## Al$_{3}$In$_{2}$As$_{3}$Sb$_{2}$ in R3m
MACE-MPA-0 (machine-learned potential) results
bulk modulus: 52 GPa

## Ag$_{2}$Ba$_{2}$CS in P$\bar{6}$m2
revPBE+D3(BJ) results
lowest optical phonon at the zone centre (negative if imaginary): 62.85 cm⁻¹

## BaCaTi2O6 in P4mm, on the lattice of BaSrTi2O6
HSE03 results
calculated smallest direct gap: 3.247 eV

## SiGe in P3m1, +1.5% biaxial strain in the (0001) plane
r2SCAN0 results
calculated band gap: 1.84 eV
measured: Si0.5Ge0.5 (alloy, amorphous): optical gap = 1.43 eV (film, hydrogenated a-Si,Ge:H, about 50 at.% Ge, magnetron sputtered, Tauc plot)

## CoNi3Ge2Si2 in Pm
DFT (PBEsol) results
density: 7.345 g/cm³
mean distance to the nearest neighbour: 2.288 Å
lattice constant a: 5.292 Å
lattice constant b: 3.259 Å
lattice constant c: 5.722 Å
β of the conventional cell: 90.06 °

## SnCs$_{4}$TeS$_{3}$ in Cc
DFT (PBEsol) results
energy relative to the R3m order: -8.347 meV/atom

## Bi$_{2}$O$_{2}$Se in I4/mmm, +4.5% uniaxial strain along [001]
MACE-MPA-0+D3(BJ) (machine-learned potential) results
volume: 18.9 Å³/atom
measured: unstrained Bi2O2Se (I4/mmm): volume = 18.49 Å³/atom (diffraction)

## alpha-MnTe in P63/mmc, -1% biaxial strain in the (0001) plane
DFT (PBE) results
largest spin moment on one atom: 4.113 μB
energy relative to the unstrained cell: 1.262 meV/atom
mean in-plane stress, positive in tension: -0.812 GPa
mean Fermi velocity: 3.104 10⁵ m/s
measured: unstrained MnTe (NiAs type, P63/mmc): ordered moment = 5 μB (for Mn)

## rock salt PbTe
WC results
calculated smallest direct gap: 0.754 eV
measured: smallest direct gap = 0.32 eV (rocksalt, 300 K, direct)

## LiOH in R3m, -1.5% uniaxial strain along [0001]
DFT (PBEsol) results
lowest optical phonon at the zone centre (negative if imaginary): 376.3 cm⁻¹
mean electronic relative permittivity: 2.633

## LuScO$_{3}$ in P3m1, +1.6% biaxial strain in the (0001) plane
DFT-LDA results
volume: 11.5 Å³/atom

## ZrSi$_{5}$C$_{5}$Sn in P3
PET-OMat-S (machine-learned potential) results
lowest optical phonon at the zone centre (negative if imaginary): 139.8 cm⁻¹